Simulation summary

[BEEF-vdW] cubic double perovskite ScPb2TaO6: formation energy = -2.43 eV per atom
[B1WC] Rn [Im-3m, no. 229], at 3 GPa: calculated band gap = 5.59 eV
[PET-OMAD-S (machine-learned potential)] akimotoite (MgSiO3) [R-3, no. 148], -4.5% uniaxial strain along [1-100]: volume = 8.6 Å³ per atom; vs expt.: unstrained MgSiO3 (R-3): volume = 8.75 Å³/atom (diffraction)
[PET-OMat-S (machine-learned potential)] Ti2Fe2RhPdAl2 [P-4m2, no. 115]: bulk modulus = 181 GPa
[r²SCAN] Cu2HPTe4 [P1, no. 1]: density of states within about 0.2 eV of the Fermi level = 0.052 states/eV per atom
[PBEsol] LaPdAl [Pnma, no. 62]: lowest optical phonon at the zone centre (negative if imaginary) = 51.10 cm⁻¹
[HSE06] AgCO3 [R-3c, no. 167], +3% biaxial strain in the (0001) plane, other dimensions held: density of states within about 0.2 eV of the Fermi level = 0.314 states/eV per atom
[PET-OMat-S (machine-learned potential)] NiAl2Cu5 [Pmmm, no. 47] (remark: without LO-TO splitting): highest zone-center phonon = 316 cm⁻¹